When MgSiN2 (Pna21) is measured, the band gap is 5.6 eV (wurtzite-type superstructure, orthorhombic, powder, X-ray absorption and emission spectroscopy). At the GGA-PBE level, orthorhombic MgSiN2 [Pna21] shows a calculated band gap of 4.12 eV.
At the HSE06@PBE level, YInGa2Al2N6 [Cm] shows a calculated band gap of 2.75 eV.
According to GLLB-SC, GaAl2As3 [P3m1] (+1.5% biaxial strain in the (0001) plane) has a calculated band gap of 1.52 eV.
According to HSE, a sheet of CoTe has a calculated band gap of 0.00 eV.
At the GGA-PBEsol level, In3GaP3Sb [Pmm2] (+3.38% shear strain between [001] and [100]) shows a calculated band gap of 0.00 eV.
According to LDA, tetragonal zircon BiVO4 has a calculated band gap of 2.46 eV.
At the HSEsol level, K4CrPtF12 [R-3m] (+1.5% biaxial strain in the (0001) plane, other dimensions held) shows a calculated band gap of 0.00 eV.
According to GGA-PBE, ReWMo2O12 [I4mm] (+2.4% uniaxial strain along [001]) has a calculated band gap of 0.00 eV.